Formula	Symmetry	Case	Theory	Result	measured
Zn(NH3)CO3	Pna21	(101) surface	r2SCAN+rVV10	γ_surf 0.55 J m-2	-
Y4PbS2	Cmcm	(023) surface	r2SCAN+rVV10	electron work function 3.21 eV	-
Sr₄Nb₅O₁₅	C2/m	(100) surface	DFT-r2SCAN	electron work function 2.90 eV	-
YInO3	Pnma	-	DFT-r2SCAN	ρ_calc 6.47 g/cm³; decomposition energy ΔE_d (compound minus competing phases) 44 meV per atom; E_coh per atom 5.83 eV/atom	-
orthorhombic Sr₂ScGaO₅	-	-	DFT-HSE06	computed minimum direct energy gap 4.53 eV; computed energy gap including spin-orbit interaction 4.53 eV; ρ_calc 4.82 g/cm³; decomposition energy ΔE_d (compound minus competing phases) -26 meV per atom	-
ZrNb₂Tc	Immm	(110) surface	DFT-r2SCAN	γ_surf 2.53 J m-2	-
ThFe₂SiC	Cmcm	(132) surface	DFT-r2SCAN	electron work function 3.37 eV	-
SrGeO₃	Pm-3m	-	DFT-HSE06	computed minimum direct energy gap 2.80 eV; computed energy gap including spin-orbit interaction 2.07 eV; ρ_calc 6.32 g/cm³; decomposition energy ΔE_d (compound minus competing phases) 123 meV per atom	smallest direct gap 3.5 eV (cubic perovskite), band gap 2.7 eV (cubic perovskite); SrGeO3 (triclinic, P-1): density 4.47 g/cm³ (direct density measurement)
Th₃TlC	Pm-3m	(210) surface	r2SCAN+rVV10	γ_surf 1.50 J m-2	-
Sr₃Ni₂Ga₉	Immm	(031) surface, spin-paired calculation	r2SCAN+rVV10	electron work function 3.33 eV	-
Gd₃As₂Te	P-3m1	-	r2SCAN+rVV10	ρ_calc 7.79 g/cm³; decomposition energy ΔE_d (compound minus competing phases) -9 meV per atom; E_coh per atom 5.35 eV/atom; DOS(E_F) 0.27 per eV per atom	-
Fe3AlSi2	P4/mmm	-	RPBE	H adsorption energy (RPBE) -0.52 eV; ΔE_ads(CH₃) at the RPBE level 0.64 eV; ΔE_H* − ΔE_CH₃* from RPBE -1.16 eV	-
Cd₂ZnTe₃	Cc	-	an optimally tuned hybrid (PBE-based)	optimally tuned short-range exact-exchange fraction 34.2 %; second central moment of the Wannier function used in the tuning procedure 3.46 Å²	-
Cu₂GaTe₃	Cc	(010) surface	DFT-r2SCAN	γ_surf 0.43 J m-2	-
Hf₄SiN₃	P6₃/mmc	-	DFT-r2SCAN	magnetic moment per atom 0.00 μ_B/atom	-
Y₄GeS₃	I4/mmm	-	r2SCAN+rVV10	volume 22.1 Å³ per atom	-